## HfWN$_{2}$ (P$\bar{6}$)
SevenNet-l3i5 (machine-learned potential) results
lowest zone-center optical phonon frequency (negative if imaginary): 67.68 cm^-1

## MgCdTe2 (P-4m2)
DFT (PBEsol) results
crystal density: 4.821 g/cm^3
mean nearest-neighbor separation: 2.792 Å
lattice parameter along the a axis: 4.580 Å
c-axis length: 6.435 Å
d$_{min}$(Cd–any atom): 2.812 Å

## Co$_{2}$PtPd (Pmmm), +0.75% biaxial strain in the (001) plane
DFT (PBEsol) results
net magnetic moment μ: 1.10 μ_B/atom

## MoWTe4 (C2/m), +3.6% uniaxial strain along [010], other dimensions held
DFT-LDA results
calculated lowest direct band-gap energy E$_{dir}$: 0.874 eV

## ordered In$_{0.4}$Ga$_{0.6}$Sb (R3m), +2% biaxial strain in the (0001) plane
SevenNet-l3i5 (machine-learned potential) results
average volume per atom: 33.5 A^3/atom

## ordered In$_{0.75}$Al$_{0.25}$Sb$_{0.75}$As$_{0.25}$ (Pmmm)
PET-MAD-S 1.6 (machine-learned potential) results
remark: without LO-TO splitting
highest phonon wavenumber at q = 0 (without LO–TO splitting): 211 cm^-1

## ordered Ga$_{0.25}$Al$_{0.25}$In$_{0.5}$N (Pmm2)
PET-OMAD-S (machine-learned potential) results
remark: doubtful: it includes the strain energy of another functional's geometry
E$_{form}$: -0.21 eV atom⁻¹

## YAlO$_{3}$ (yttrium monoaluminate) (Imma)
DFT-LDA results
lowest zone-center optical phonon frequency (negative if imaginary): 123.4 cm^-1

## Sr$_{2}$TiFeO$_{6}$ (Fm$\bar{3}$m), +1.5% uniaxial strain along [110]
PET-OMat-S (machine-learned potential) results
E(ε) − E(0): 1.667 meV per atom
σ (uniaxial, tension positive): 2.958 GPa

## ordered Hf$_{0.25}$Ti$_{0.75}$O$_{2}$ (P$\bar{4}$m2), +1% biaxial strain in the (100) plane
GFN1-xTB (tight binding) results
average volume per atom: 10.8 A^3/atom

## HfSiO$_{4}$ (hafnium(IV) silicate) (F$\bar{4}$3m), +1% biaxial strain in the (001) plane
DFT (PBE) results
lowest zone-center optical phonon frequency (negative if imaginary): 65.13 cm^-1
orientationally averaged electronic relative permittivity ε$_{r}$,∞: 2.235
measured: unstrained HfSiO4 (phase not stated): electronic permittivity 3.8

## GeSiCSn (Pmm2)
AM05 results
calculated electronic band gap: 0.00 eV

## NiSi2 (Fm-3m), +2.4% uniaxial strain along [001]
PET-OMat-S (machine-learned potential) results
E(ε) − E(0): 1.835 meV per atom
σ (uniaxial, tension positive): 1.828 GPa

## perovskite-type Mn$_{4}$C
TPSS results
remark: doubtful
calculated electronic band gap: 0.00 eV

## ZrN (zirconium(III) nitride) (P6$_{3}$/mmc)
rSCAN results
average volume per atom: 12.5 A^3/atom
measured: ZrN (Fm-3m): volume 11.99 Å³/atom (diffraction)

## ordered BiSbS$_{1.5}$Te$_{1.5}$ (Cm)
PET-OMat-S (machine-learned potential) results
remark: doubtful: it relaxed to a cell whose proportions differ from the given one's by over 8%
E$_{form}$: -0.18 eV atom⁻¹

## NiMn (R$\bar{3}$m)
DFT (PBEsol) results
remark: doubtful
average DOS within approximately ±0.2 eV of the Fermi level: 1.670 states/eV per atom
average band velocity magnitude at E$_{F}$: 2.763 10⁵ m/s

## V$_{6}$GaGe (Pm$\bar{3}$)
DFT (PBE) results
net magnetic moment μ: 0.21 μ_B/atom

## SiWO$_{5}$ (I4mm)
HSE06@PBE results
calculated electronic band gap: 3.55 eV

## Li2SbAsO6 (R-3), R-3 order with 0% unlike pairs
DFT (r2SCAN) results
ΔE relative to the R3 configuration: 28.15 meV per atom

## WRuIr$_{2}$O$_{8}$ (Cmmm)
MACE-MPA-0 (machine-learned potential) results
remark: without LO-TO splitting
highest phonon wavenumber at q = 0 (without LO–TO splitting): 631 cm^-1

## HfWO$_{4}$ (P4/mmm)
DFT (r2SCAN) results
average DOS within approximately ±0.2 eV of the Fermi level: 0.725 states/eV per atom

## WS$_{3}$ (tungsten(VI) sulfide) (P$\bar{4}$2$_{1}$m)
PBE+D3(BJ) results
lattice parameter along the a axis: 11.32 Å
c-axis length: 3.740 Å
crystal density: 3.882 g/cm^3
mean nearest-neighbor separation: 2.175 Å
minimum first-shell distance around S: 2.130 Å
longest center-to-vertex distance in the S coordination polyhedron: 2.310 Å

## ordered Ge$_{0.25}$Si$_{0.75}$O$_{2}$ (Pmmm), +2.4% biaxial strain in the (001) plane
DFT (PBEsol) results
longest center-to-vertex distance in the O coordination polyhedron: 1.896 Å
strain component in the direction normal to (001): -0.670 %

## LaHo$_{3}$N$_{4}$ (Pm$\bar{3}$m)
DFT (PBEsol) results
E$_{form}$: -1.54 eV atom⁻¹

## MgZnO2 (P3m1), -3% uniaxial strain along [0001]
DFT (PBE) results
lowest zone-center optical phonon frequency (negative if imaginary): 134.7 cm^-1
orientationally averaged electronic relative permittivity ε$_{r}$,∞: 3.776

## K$_{2}$HgSnCl$_{6}$ (P4/mmm)
DFT (PBEsol) results
average DOS within approximately ±0.2 eV of the Fermi level: 0.079 states/eV per atom

## ordered MgSi$_{0.5}$Ge$_{0.5}$O$_{3}$ (R3)
MACE-MPA-0 (machine-learned potential) results
lowest zone-center optical phonon frequency (negative if imaginary): 227.9 cm^-1

## Ag3CdNiSe4 (P-43m), spins alternating (110) planes
DFT (PBE) results
net magnetic moment μ: 0.00 μ_B/atom

## ZrWTe$_{8}$ (P422)
PET-OMat-S (machine-learned potential) results
Hill shear modulus: 16.60 GPa
Young's modulus (Voigt–Reuss–Hill average): 40.76 GPa
single-crystal elastic constant C11: 60.62 GPa
single-crystal elastic constant C12: 13.12 GPa
single-crystal elastic constant C13: 3.60 GPa
single-crystal elastic constant C33: 62.86 GPa

## ZrNCl (zirconium chloronitride), sheet
DFT-LDA results
ionization energy: 6.93 eV

## ordered K$_{0.5}$Li$_{0.5}$Ta$_{0.5}$Nb$_{0.5}$O$_{3}$ (R3)
SevenNet-0 (machine-learned potential) results
single-crystal elastic constant C11: 111.0 GPa
single-crystal elastic constant C12: 64.15 GPa
single-crystal elastic constant C13: 39.98 GPa
single-crystal elastic constant C33: 188.9 GPa
single-crystal elastic constant C44: -144.7 GPa